* monoclinic GeSi2N4 (Pm), uniaxial strain ∥ [010]: -2%: GFN1-xTB (tight binding) volume per atom 11.7 Å3/atom
* calcite-type gallium borate (R-3c), uniaxial strain ∥ [1-100]: -1.5%: PET-OMAD-S (machine-learned potential) volume per atom 8.6 Å3/atom; vs observed: unstrained GaBO3 (R-3c): volume 8.53 Å³/atom (100 K, diffraction)
* hexagonal Ti2MoAlC2 (P6_3mc), biaxially strained by -2% in the (11-20) plane: r2SCAN volume per atom 12.0 Å3/atom
* rhombohedral MnTi2SnO6 (R3): CHGNet 0.3.0 (machine-learned potential) volume per atom 11.9 Å3/atom
* tetragonal PdCoSi2 (P4mm): PBEsol volume per atom 12.5 Å3/atom
* Fe4Ni (R-3m), at 6 GPa: PBE volume per atom 10.6 Å3/atom
* hexagonal niobium carbide (P-6m2): PET-OMat-S (machine-learned potential) volume per atom 11.8 Å3/atom; vs observed: NbC (Fm-3m): volume 11.16 Å³/atom (diffraction)
* chalcopyrite copper indium diselenide (I-42d): PBE+D3(BJ) volume per atom 24.6 Å3/atom; vs observed: volume 24.29 Å³/atom (diffraction)
* α-cesium fluorosulfite (Pnma), biaxially strained by -3% in the (001) plane: PET-OMat-S (machine-learned potential) volume per atom 23.2 Å3/atom
* tetragonal copper scandium oxide (P4/mmm): LDA volume per atom 9.9 Å3/atom; vs observed: CuScO2 (P63/mmc): volume 12.78 Å³/atom (200 K, diffraction)
* cubic cerium (Fm-3m), initialized in the C2/m phase: LDA volume per atom 22.9 Å3/atom; vs observed: Ce (P63/mmc): volume 34.38 Å³/atom (diffraction)
* willemite-II silicon nitride, uniaxial strain ∥ [001]: +3%: GFN1-xTB (tight binding) volume per atom 10.5 Å3/atom; vs observed: unstrained Si3N4 (P63/m): volume 10.39 Å³/atom (150 K, diffraction)